crystal & space group & system & theory & volume [Å³ per atom] & measured \\
\hline
GaB$_{3}$Sb$_{3}$As & Pmm2 & - & vdW-DF3-opt1 & 19.2 & - \\
SrCaSn & F$\bar{4}$3m & - & PBEsol0 & 38.3 & SrCaSn (Pnma): volume = 35.12 Å³/atom (diffraction) \\
Cd$_{2}$ZnSeTe$_{2}$ & C222 & - & optPBE-vdW & 28.8 & - \\
Sn$_{3}$GeO$_{8}$ & P$\bar{4}$m2 & +1% biaxial strain in the (110) plane & r²SCAN+D3(BJ)-ATM & 12.9 & - \\
La6MoO12 & R-3 & +0.75% biaxial strain in the (10-10) plane & DFT-r2SCAN & 16.1 & - \\
AgZn$_{5}$ & P$\bar{6}$2m & - & DFT-PBEsol & 14.3 & - \\
NaCu$_{2}$ & Fd$\bar{3}$m & - & MS-PBEl & 15.4 & - \\
Ca$_{2}$TaN$_{3}$ & C2/c & - & DFT-PBEsol & 15.1 & - \\
Ga$_{4}$PBi$_{2}$Sb & R3m & - & r²SCAN+SOC & 28.2 & - \\
Cs$_{2}$N$_{3}$Br & P4/mbm & - & DFT-HSE06 & 28.7 & - \\
KRhSe2 & R3m & +3% biaxial strain in the (0001) plane & PET-OMAD-S (machine-learned potential) & 23.0 & - \\
Cu$_{2}$InO$_{4}$ & I4$_{1}$/a & - & SevenNet-0 (machine-learned potential) & 10.7 & - \\